DFT results

compound; symmetry; system; method; remark; result; measured
SbTeCl; -; two-dimensional crystal; r2SCAN; -; mean in-plane Young's modulus of the sheet 33.16 N/m; -
VRu3; Imm2; -; PET-OMat-S (machine-learned potential); -; formation energy -0.12 eV per atom; -
Ruddlesden-Popper Ba2ZrO4; -; -; PBEsol; -; bulk modulus 119 GPa; -
B2CS; I-42d; -; MS2; doubtful: it includes the strain energy of another functional's geometry; formation energy -0.26 eV per atom; -
AgSbF6; Fm-3m; -; SCAN+rVV10; -; volume 19.5 Å³ per atom; AgSbF6 (Ia-3): volume = 14.70 Å³/atom (diffraction)
RuOCl2; Immm; at 4 GPa; HSE06+D3(BJ); -; "density of states within about 0.2 eV of the Fermi level 0.186 states/eV per atom; mean Fermi velocity 9.375 10⁵ m/s"; -
Cs4In4As3P; P1; -; MS1; doubtful: it includes the strain energy of another functional's geometry; formation energy -0.44 eV per atom; -
K2AgYb3S6; C2/m; -; SevenNet-l3i5 (machine-learned potential); "doubtful: it relaxed to a cell whose proportions differ from the given one's by over 8%; without LO-TO splitting"; highest zone-center phonon frequency 242 cm⁻¹; -
HgB2C8N8; P-3m1; -; rev-vdW-DF2; -; volume 16.5 Å³ per atom; -
CsSe3; P-1; uniaxial strain ∥ [001]: +2.4%; r2SCAN; -; longest distance from Se to its first shell of neighbours 2.390 Å; -
Sc2Ni9Ga; P4/mmm; +2.4% biaxial strain in the (001) plane; MACE-MPA-0 (machine-learned potential); -; "energy relative to the unstrained cell 7.781 meV/atom; mean in-plane stress, positive in tension 3.997 GPa"; -
NaLiCuF6; P312; -; HSE06; -; largest spin moment on one atom 0.675 μB; -